compound & symmetry & case & functional & volume [Å³/atom] & experiment \\
\hline
SrY2F8 & P4/mmm & - & mBEEF & 15.7 & - \\
InCoCa & Pnma & at 1.5 GPa & PBEsol & 19.6 & - \\
Hg3BeTe3S & R3m & - & r²SCAN & 29.4 & - \\
ordered Mg0.25Zn0.75S0.25Te0.75 & Amm2 & uniaxial [100] strain of -2% & PET-OMat-S (machine-learned potential) & 28.1 & - \\
phi-In2Ag & I4/mcm & uniaxial [001] strain of -0.75% & r²SCAN+SOC & 22.3 & unstrained In2Ag (I4/mcm): volume = 22.17 Å³/atom (diffraction) \\
ReCuO4 & I41cd & - & PBEsol & 14.8 & - \\
Ni5Al7 & Amm2 & - & r²SCAN & 12.8 & - \\
HgGaCl4 & P-1 & at 2 GPa & PET-MAD-S 1.6+D3(BJ) (machine-learned potential) & 24.2 & - \\
Co21Mn2B6 & Fm-3m & - & PET-OMat-S (machine-learned potential) & 9.6 & - \\
USi3 & Pm-3m & - & rVV10 & 16.6 & volume = 16.44 Å³/atom (diffraction) \\
SmNaCs2Cl6 & Fm-3m & at 6 GPa & r²SCAN & 26.7 & - \\
Co3RuGeSi3 & R3 & - & PBEsol & 11.6 & - \\